Computed values

| compound | symmetry | system | experimental value | theory | remark | result |
|---|---|---|---|---|---|---|
| Hg4CdMg2Te7 | Cm | - | - | HSEsol | - | calculated width of the largest electronic gap close to E_F 0.599 eV; calculated energy gap between occupied and unoccupied states 0.599 eV |
| ZnAg2SiTe4 | I-42m | - | - | HSE | - | calculated width of the largest electronic gap close to E_F 0.942 eV; calculated energy gap between occupied and unoccupied states 0.942 eV |
| SnPbSeTe | P2/m | tellurium-site sulfur (next to 2 Pb and 4 Sn), 12.5% S doping | - | B3LYP | - | calculated width of the largest electronic gap close to E_F 0.990 eV; calculated energy gap between occupied and unoccupied states 0.990 eV |
| Mg2SiO4 (dimagnesium silicate) | Cmc2_1 | silicon-site rhodium, 1 of 6 replaced | undoped Mg2SiO4 (forsterite, Pnma): optical gap = 7.5 eV (single crystal, onset of absorption, possibly excitonic, band gap may be higher, optical transmission) | HISS | doubtful | calculated width of the largest electronic gap close to E_F 2.804 eV |
| SiGe | P1 | neutral silicon-on-germanium antisite defect (site 4 of 7), 28-atom supercell | Si0.5Ge0.5 (alloy, amorphous): optical gap = 1.45 eV (film, hydrogenated a-Si,Ge:H, about 50 at.% Ge, glow discharge, Tauc plot) | r²SCAN | - | calculated width of the largest electronic gap close to E_F 0.710 eV; calculated energy gap between occupied and unoccupied states 0.710 eV |
| SnBe2GeAs4 | I-4 | germanium-site silicon, 1 of 4 replaced | - | HISS | - | calculated width of the largest electronic gap close to E_F 1.684 eV; calculated energy gap between occupied and unoccupied states 1.684 eV |
| Sc5Al3N8 | P-4 | neutral Sc vacancy (site 2 of 4), 32-atom cell | - | HSE | doubtful: the cell, or its vacuum, may be too small for this result | calculated width of the largest electronic gap close to E_F 1.460 eV; calculated energy gap between occupied and unoccupied states 0.000 eV |
| MnNaK2Cl6 | I4/m | potassium-site cesium, 1 of 6 replaced | - | HSE | - | calculated width of the largest electronic gap close to E_F 1.951 eV; calculated energy gap between occupied and unoccupied states 1.758 eV; cell spin magnetic moment 12 μ_B; maximum atom-resolved spin moment 3.900 μ_B |
| scheelite calcium wolframate | - | tungsten-site iron, 12.5% Fe doping | - | HSE | - | calculated width of the largest electronic gap close to E_F 3.519 eV; calculated energy gap between occupied and unoccupied states 3.519 eV; cell spin magnetic moment 2 μ_B; maximum atom-resolved spin moment 1.522 μ_B |
| W2S3Te | - | sheet | - | HSE | - | calculated width of the largest electronic gap close to E_F 2.105 eV; calculated energy gap between occupied and unoccupied states 2.105 eV |
| NaCsSe | P4/nmm | neutral hydrogen at an interstitial site, 24-atom supercell | - | DD-PBE0 | - | calculated width of the largest electronic gap close to E_F 2.347 eV; calculated energy gap between occupied and unoccupied states 2.347 eV; cell spin magnetic moment 1 μ_B; maximum atom-resolved spin moment 0.324 μ_B |
| Zn2RbBO3Cl2 | R32 | zinc-site cadmium, 7.14% Cd doping | undoped Zn2RbBO3Cl2 (R32): optical gap = 6.26 eV (UV absorption) | r²SCANh | - | calculated width of the largest electronic gap close to E_F 5.049 eV; calculated energy gap between occupied and unoccupied states 5.049 eV |
| GaIn3Se3S | - | gallium-site tin in a sheet, 1 of 4 replaced | - | HSE | - | calculated width of the largest electronic gap close to E_F 1.677 eV; calculated energy gap between occupied and unoccupied states 0.000 eV |
| Zn2CdMgTe4 | Amm2 | zinc-site gallium, 1 of 8 replaced | - | HSE | - | calculated width of the largest electronic gap close to E_F 1.379 eV; calculated energy gap between occupied and unoccupied states 0.000 eV |
| SnZnBa2 | Fm-3m | barium-site calcium, 1 of 16 replaced | - | HSE | doubtful | calculated width of the largest electronic gap close to E_F 0.244 eV; calculated energy gap between occupied and unoccupied states 0.244 eV |
| Sb2Se2Te | R-3m | antimony-site cadmium, 1 of 14 replaced | - | HSE | - | calculated width of the largest electronic gap close to E_F 0.804 eV; calculated energy gap between occupied and unoccupied states 0.000 eV |
| In3Ga5Sb8 | Pmm2 | - | - | B3PW91 | - | calculated width of the largest electronic gap close to E_F 0.367 eV; calculated energy gap between occupied and unoccupied states 0.367 eV |
| MgP2 | Cmce | - | - | GW (G₀W₀@r²SCAN) | - | calculated width of the largest electronic gap close to E_F 1.360 eV; calculated energy gap between occupied and unoccupied states 1.360 eV |
| Ga6PAs5 | P-4m2 | neutral phosphorus-on-arsenic antisite defect (site 2 of 3), 24-atom supercell | - | DD-r²SCANH | - | calculated width of the largest electronic gap close to E_F 1.483 eV; calculated energy gap between occupied and unoccupied states 1.483 eV |
| HgCd6MgTe8 | Pm | - | - | HSE | - | calculated width of the largest electronic gap close to E_F 1.339 eV; calculated energy gap between occupied and unoccupied states 1.339 eV |
| Al2Ga5InN8 | P-42m | gallium-site tin (site 1 of 2), 1 of 10 replaced | - | r²SCAN | - | calculated width of the largest electronic gap close to E_F 1.888 eV; calculated energy gap between occupied and unoccupied states 0.000 eV |
| PbLi2K2O4 | C2/m | neutral missing lithium atom, 27-atom supercell | - | HSE | - | calculated width of the largest electronic gap close to E_F 1.681 eV; calculated energy gap between occupied and unoccupied states 1.594 eV; cell spin magnetic moment 1 μ_B; maximum atom-resolved spin moment 0.816 μ_B |
| Ta2TiMgO8 | C2 | titanium-site bismuth, 1 of 4 replaced | - | TM | - | calculated width of the largest electronic gap close to E_F 1.664 eV; calculated energy gap between occupied and unoccupied states 0.209 eV |
| CdSr2O3 | Imm2 | cadmium-site mercury, 1 of 5 replaced | - | B1WC | - | calculated width of the largest electronic gap close to E_F 2.513 eV; calculated energy gap between occupied and unoccupied states 2.513 eV |
| karrooite (magnesium dititanate) | Cmcm | magnesium-site indium, 1 of 6 replaced | undoped MgTi2O5 (Cmcm): band gap = 3.6 eV (298 K) | r²SCAN+rVV10 | - | calculated width of the largest electronic gap close to E_F 3.227 eV; calculated energy gap between occupied and unoccupied states 0.000 eV |
| Hg4SiSe6 | Cc | silicon-site bismuth, 1 of 4 replaced | - | HSE | - | calculated width of the largest electronic gap close to E_F 0.272 eV |
| scheelite-type hafnium germanate | - | germanium-site gold, 1 of 4 replaced | - | HSE | - | calculated width of the largest electronic gap close to E_F 2.114 eV; calculated energy gap between occupied and unoccupied states 2.114 eV; cell spin magnetic moment 1 μ_B; maximum atom-resolved spin moment 0.415 μ_B |
| ZrSe2 (zirconium(IV) selenide) | P6_3/mmc | neutral missing selenium atom (site 2 of 2), 36-atom supercell | undoped ZrSe2 (1T, P-3m1): band gap = 1.1 eV | HSE06+D3(BJ) | - | calculated width of the largest electronic gap close to E_F 0.375 eV; calculated energy gap between occupied and unoccupied states 0.000 eV |
| GaYO3 | C2/c | neutral missing oxygen atom (site 1 of 3), 40-atom supercell | - | LDA | - | calculated width of the largest electronic gap close to E_F 2.314 eV; calculated energy gap between occupied and unoccupied states 2.314 eV |
| ZrMg2O4 | I4_1/amd | oxygen-site selenium, 1 of 16 replaced | - | HSE | - | calculated width of the largest electronic gap close to E_F 4.020 eV; calculated energy gap between occupied and unoccupied states 4.020 eV |
| PtHfS2Se2 | P3m1 | - | - | LDA | - | calculated width of the largest electronic gap close to E_F 0.283 eV; calculated energy gap between occupied and unoccupied states 0.283 eV |
| AuBaSbTe3 | P2_1/m | - | - | mBEEF | - | calculated width of the largest electronic gap close to E_F 0.260 eV; calculated energy gap between occupied and unoccupied states 0.260 eV |